{"formula": "rhombohedral perovskite lanthanum aluminate", "case": "(0001) biaxial strain, ε = +1%", "lab value": "unstrained LaAlO3 (perovskite, R-3c): band gap 5.6 eV", "xc": "PBE0@PBE", "calculated E_g [eV]": 6.75}
{"formula": "3C-silicon carbide", "sg": "F4̄3m", "lab value": "volume 10.35 Å³/atom (diffraction)", "xc": "LDA", "average volume per atom [Å^3/atom]": 10.2}
{"formula": "rhombohedral barium titanate", "case": "(0001) biaxial strain, ε = +1%", "lab value": "unstrained BaTiO3 (perovskite, P4mm): band gap 3.3 eV (approximate)", "xc": "PBEsol", "calculated E_g [eV]": 2.40}
{"formula": "ZnSiN2", "sg": "R3m", "xc": "revPBE+D3(BJ)", "average volume per atom [Å^3/atom]": 10.4}
{"formula": "B2 rubidium chloride", "case": "at the lattice parameters of CsCl", "lab value": "unstrained RbCl (NaCl structure, Fm-3m): band gap 8.5 eV", "xc": "PBEsol0", "calculated E_g (direct) [eV]": 6.561}
{"formula": "cubic gallium arsenide", "case": "+1.5% shear deformation between [110] and [001]", "lab value": "unstrained GaAs (cubic, F-43m): band gap 1.42 eV (direct)", "xc": "HSEsol", "calculated E_g [eV]": 1.13}
{"formula": "AgCu2Al", "sg": "P-3m1", "xc": "EAM (force field)", "single-crystal elastic constant C44 [GPa]": 20.18, "ν_VRH": 0.383, "v_L (polycrystal) [km/s]": 4.205, "transverse sound velocity v_t of the polycrystalline aggregate [km/s]": 1.834, "θ_D from the mean sound velocity [K]": 252.1}
{"formula": "rock-salt scandium antimonide", "sg": "Fm3̄m", "case": "(110) biaxial strain, ε = -0.5%", "xc": "PBEsol", "remark": "without LO-TO splitting", "highest optical phonon frequency at Γ [1/cm]": 228}
{"formula": "TiHfCAs", "sg": "P3m1", "xc": "PBEsol", "ρ_0λ averaged over transport directions [10⁻¹⁶ Ω m²]": 11.13, "basal-plane ρλ [10⁻¹⁶ Ω m²]": 9.410, "ρ_0 × λ (∥ c) [10⁻¹⁶ Ω m²]": 17.53, "ν_VRH": 0.423, "v_L (polycrystal) [km/s]": 4.715, "transverse sound velocity v_t of the polycrystalline aggregate [km/s]": 1.726}
{"formula": "K₂MgI₄ (potassium magnesium iodide)", "sg": "I4/mmm", "xc": "PBEsol", "remark": "without LO-TO splitting", "highest optical phonon frequency at Γ [1/cm]": 197}
{"formula": "intermetallic CaMg₂Bi₂", "sg": "P3̄m1", "case": "under an applied pressure of 2 GPa", "xc": "PBEsol", "single-crystal elastic constant C13 [GPa]": 28.54, "single-crystal elastic constant C33 [GPa]": 71.39, "single-crystal elastic constant C44 [GPa]": 30.33, "ν_VRH": 0.262, "v_L (polycrystal) [km/s]": 3.683, "transverse sound velocity v_t of the polycrystalline aggregate [km/s]": 2.092}
{"formula": "antifluorite potassium telluride", "case": "ε_biax = +2% in the (001) plane, all other strains zero", "xc": "PBE", "remark": "doubtful", "harmonic average of the effective mass of holes over crystal directions [m0]": 2.422}